First-principles data

cubic perovskite CsCdBr₃ by PW91 -> formation enthalpy -1.5 eV/atom; vs expt.: CsCdBr3 (P63/mmc): formation enthalpy = -743 kJ/mol (powder, 298.1 K, solution calorimetry)
Li₂CaGeO₄ [I-42m], +4.5% biaxial strain in the (001) plane by HSEsol -> theoretical minimum direct band gap 5.809 eV
CuAu-ordered GaAlAs₂, -1.2% uniaxial strain along [001] by GFN1-xTB (tight binding) -> V/N 23 Å3/atom
Heusler ScPd₂In by LDA (remark: without LO-TO splitting) -> highest Γ-point phonon frequency 220 cm⁻¹
rock-salt SrSe by GW (G₀W₀@PBE) -> theoretical E_g 3.5 eV; vs expt.: band gap = 3.81 eV (NaCl type, single crystal, 2 K, indirect, X conduction band to Gamma valence band)
PtSnO₂ [R-3m] by r2SCAN -> electronic DOS in a window of about ±0.2 eV centered on the Fermi energy 0.437 states/eV per atom, average Fermi velocity 4.261 10⁵ m/s
zinc-blende GaP [F-43m], at 1 GPa by GW (G₀W₀@PBE) -> theoretical minimum direct band gap 2.773 eV; vs expt.: GaP (zincblende, F-43m) at ambient pressure: smallest direct gap = 2.78 eV (300 K, at zone centre)
B4 ZnO, -0.8% biaxial strain in the (0001) plane by rigid-ion Morse (force field) -> E_strain 0.905 meV atom⁻¹, average in-plane stress (tensile positive) -1.581 GPa
gamma-TiAl [P4/mmm], at 10 GPa by LDA -> lowest zone-centre optic mode frequency (negative when imaginary) 299.1 cm⁻¹
graphite (C) [P63/mmc], +4.5% shear strain between [1-100] and [11-20] by rev-vdW-DF2 -> theoretical E_g 0.0 eV; vs expt.: unstrained C (graphite, P63/mmc): band gap = 0.0 eV (0 K)
AuAg₂In [P-3m1] by r2SCAN -> V/N 19 Å3/atom
B1 KBr by r2SCAN -> V/N 36 Å3/atom; vs expt.: volume = 35.69 Å³/atom (diffraction)